crystal & space group & system & theory & remark & result & experiment \\
\hline
HfV2S3Se3 & P3m1 & - & rev-vdW-DF2 & - & net moment 0.2 μB/atom & - \\
AgCu2Pt & Ama2 & - & r²SCAN & - & electron-phonon coupling constant λ 0.138; electrons' mean free path at 300 K 28.52 nm & - \\
tetragonal Al₂Se₅ & I4/m & - & PBEsol & - & lowest optical phonon at the zone centre (negative if imaginary) 98.96 cm⁻¹; mean electronic relative permittivity 10.21; long-wavelength refractive index (mean over directions) 3.196; birefringence (extraordinary less ordinary index) -0.804 & - \\
trigonal Ca₂SF₂ & P3̄m1 & +1.5% shear, axes [0001] and [11̄00] & AM05 & - & theoretical band gap 3.7 eV & - \\
rhombohedral TiMgN₂ & R3̄m & (0001) plane strained biaxially by +2% & r²SCAN & - & energy relative to the unstrained cell 13.18 meV/atom; mean in-plane stress, positive in tension 10.77 GPa & - \\
cubic InPtCd & F4̄3m & - & r²SCAN & - & density of states within about 0.4 eV of the Fermi level 0.400 states/eV per atom; highest zone-centre vibration of the computed cell 158.1 cm⁻¹ & - \\
orthorhombic Ru₂C & Pnnm & - & HSE06 & - & volume 11 Å³/atom & - \\
L12 Ir₃Nb & - & +1% uniaxial strain parallel to [110] & OFR2 & - & volume 15 Å³/atom & unstrained Ir3Nb (Pm-3m): volume = 14.72 Å³/atom (diffraction) \\
monoclinic Ga₃Cu₂InO₆ & C2/m & - & r²SCAN & - & energy of formation -1.5 eV/atom & - \\
hexagonal CuAu & P6̄m2 & - & PBEsol & - & theoretical band gap 0.0 eV & - \\
rhombohedral Al₅B₂P₂As₅ & R3m & - & LDA & doubtful: it includes the strain energy of another functional's geometry & energy of formation -0.2 eV/atom & - \\
rhombohedral CaMgO₂ & R3̄m & (0001)-plane biaxial strain: -2.4%, cell clamped out of plane & PBEsol & - & theoretical smallest direct gap 4.795 eV & - \\
rhombohedral Zn₃Hg₂Mg₂Te₇ & R3m & - & r²SCAN & - & theoretical smallest direct gap 0.815 eV & - \\
rhombohedral NbTiMg₂O₆ & R3 & - & PBEsol & - & volume 11 Å³/atom & - \\
tetragonal AlBP₂ & P4̄m2 & under uniaxial strain of -1.5% in the [110] direction, other dimensions fixed & HSE06 & - & theoretical band gap 1.2 eV & - \\
monoclinic PdTeO₃ & P2₁/m & - & rVV10 & - & lowest optical phonon at the zone centre (negative if imaginary) 85.50 cm⁻¹ & - \\